DFT results

| crystal | space group | case | theory | mean atomic volume [A^3/atom] | experiment |
|---|---|---|---|---|---|
| IrRhCu6 | P-6m2, no. 187 | - | DFT-PBEsol | 12.0 | - |
| cadmium(II) telluride | - | - | Stillinger-Weber (force field) | 34.4 | volume 34.01 Å³/atom (diffraction) |
| ScInYN3 | P3m1, no. 156 | - | rSCAN | 12.9 | - |
| hcp Pb | P63/mmc | - | optB88-vdW | 32.6 | volume 29.31 Å³/atom (diffraction) |
| TaRuRhTi | P4mm, no. 99 | - | PET-OMat-S (machine-learned potential) | 15.4 | - |
| Ti2CN | P4/mmm | 1 + 1 superlattice | DFT-PBE | 9.8 | - |
| CaRu2P2 | I4/mmm, no. 139 | - | DFT-r2SCAN | 16.1 | - |
| MgZnO2 | P-4m2 | - | DFT-PBEsol | 11.8 | - |
| CsCl-type rhodium aluminide | - | - | DFT-r2SCAN | 13.2 | - |
| In2AlP2As | I-4m2, no. 119 | - | DFT-r2SCAN | 24.6 | - |
| TaNbC | P3m1, no. 156 | 1 + 1 superlattice | DFT-PBEsol | 13.7 | - |
| gallium monophosphide | - | - | DFT (LDA) | 20.1 | volume 20.24 Å³/atom (diffraction) |
| In | I4/mmm | -2.4% uniaxial strain along [100] | DFT-r2SCAN | 26.2 | unstrained In (I4/mmm): volume 25.49 Å³/atom (diffraction) |
| rock-salt zirconium(IV) carbide | Fm-3m, no. 225 | - | MS2 | 12.9 | volume 12.98 Å³/atom (298 K, diffraction) |
| 4H-zinc monosulfide | - | started as P63mc | PET-MAD-S 1.6 (machine-learned potential) | 19.6 | volume 19.81 Å³/atom (4-layer polytype, diffraction) |
| xenotime yttrium(III) phosphate | - | - | PW91 | 12.2 | volume 11.87 Å³/atom (diffraction) |